First-principles data

Q: What does LAK give for a sheet of ScSbSe3 (+1.6% in-plane biaxial strain) (remark: doubtful)?
A: The EA is 5.2 eV.

Q: What does DFT-LDA give for Cd5BeS5Se in Cm?
A: The electron effective mass m* is 0.13 m_e.

Q: What does DFT (PBEsol) give for YPdAl5 intermetallic in P4/mmm (uniaxial strain ε = -1% along [100])?
A: The calculated band gap is 0.0 eV.

Q: What does r2SCAN meta-GGA give for Ni5AuIn2 intermetallic in I4/mmm (constrained to the CoNi5In2 lattice)?
A: The D(E) averaged from about 0.2 eV below to about 0.2 eV above E_F is 0.652 states/eV per atom, the spin polarization near the Fermi level is -61.28 %, the Hill-averaged shear modulus G_H is 82.46 GPa, the E_VRH is 220.2 GPa, the elastic tensor component C11 is 366.6 GPa and the elastic tensor component C12 is 128.3 GPa.

Task: estimate the r2SCAN meta-GGA result for LiCaLuF6 in P3 (+1.6% uniaxial strain along [1-100]) (remark: doubtful: the differences between the cells may be largely numerical noise or rounding).
Answer: electron effective mass m* 0.59 m_e

Task: estimate the r2SCAN+D3(BJ)-ATM result for Li2In2SiS6 in Cc.
Answer: mean atomic volume 22 Å³/atom
Experiment gives it a volume of 21.87 Å³/atom (296 K, diffraction).

Task: estimate the r2SCAN meta-GGA result for GaB4As3P2 in R3m.
Answer: ΔE_f -0.1 eV/atom

Task: estimate the r2SCAN-L result for the cesium rubidium tin oxide CsRbSn2O3 in R-3m ([1-100]–[0001] shear strain: +2.4%).
Answer: calculated band gap 1.3 eV

Q: What does DFT (PBEsol) give for the cadmium zinc telluride CdZn7Te8 in P3m1?
A: The calculated band gap is 1.0 eV.

Task: estimate the r2SCAN meta-GGA result for RuCo5Cu2 intermetallic in Immm ([001]–[100] shear strain: +1.5%).
Answer: D(E) averaged from about 0.2 eV below to about 0.2 eV above E_F 0.756 states/eV per atom, spin polarization near the Fermi level -51.47 %, max. atomic spin moment m_s 1.969 Bohr magnetons, energy relative to the unstrained structure 0.925 meV/atom and shearing stress (τ) 1.701 GPa

Task: estimate the DFT (PBEsol) result for Fe3Pt4Al intermetallic in Pmmm.
Answer: lowest optical phonon frequency at Γ (imaginary shown as negative) 56.64 cm-1

Q: What does OFR2 give for SrCaMg2Cu4 in P4/mmm (+2% uniaxial strain along [100])?
A: The D(E) averaged from about 0.4 eV below to about 0.4 eV above E_F is 0.433 states/eV per atom.

Task: estimate the DFT (PBEsol) result for Ni3AlZn2Ga in C2/m.
Answer: mean atomic volume 13 Å³/atom

Task: estimate the DFT (PBEsol) result for SbTeO in I4/mmm.
Answer: D(E) averaged from about 0.2 eV below to about 0.2 eV above E_F 0.201 states/eV per atom

Task: estimate the DD-r2SCANH result for NaH6PO6 in P212121 (at 5 GPa).
Answer: calculated band gap 10.6 eV

Q: What does HSE06 hybrid DFT give for Ga3Al3P4N2 in P3m1 ((11-20) plane strained biaxially by -2.4%)?
A: The lattice parameter along the a axis is 3.560 Å, the lattice parameter c is 17.57 Å, the calculated density is 3.731 g/cm^3, the average nearest-neighbor distance is 2.116 Å, the shortest P–neighbor distance in the first coordination shell is 2.245 Å and the d_max from P to its first coordination shell is 2.313 Å.

Q: What does DFT-LDA give for CsZn2I5 in C2?
A: The electron effective mass m* is 0.34 m_e.

Q: What does DFT (PBEsol) give for ThCr2Si2-type NpCo2Si2 (remark: not the ground state)?
A: The calculated density is 9.699 g/cm^3, the average nearest-neighbor distance is 2.392 Å, the lattice parameter along the a axis is 3.805 Å, the lattice parameter c is 9.723 Å and the average Co-site bond length (4 nearest neighbors) is 2.250 Å.
In the lab, it shows a = 3.877, c = 9.732 Å (ThCr2Si2 type).

Task: estimate the HSE06 hybrid DFT result for a sheet of NpSO5 (+3.6% biaxial strain in its plane).
Answer: calculated band gap 3.0 eV

Task: estimate the DFT-LDA result for Rb2GeBr3Cl2I in P1.
Answer: electron effective mass m* 0.93 m_e

Task: estimate the PET-OMat-S (machine-learned potential) result for Ni3PdPt4Pb4 intermetallic in I4mm ((100) plane strained biaxially by +3%).
Answer: mean atomic volume 18 Å³/atom

Task: estimate the r2SCAN meta-GGA result for BaSr3Cd4Bi4S2 in Amm2 (at 6 GPa).
Answer: d_max from Sr to its first coordination shell 2.824 Å and volume strain ε_V -10.97 %

Q: What does ωB97X give for C6H6Al2F2O4 in P-1?
A: The calculated band gap is 9.5 eV.

Q: What does MS2 give for the barium tin oxide Ba3SnO5 in P-43m?
A: The electron effective mass m* is 0.44 m_e.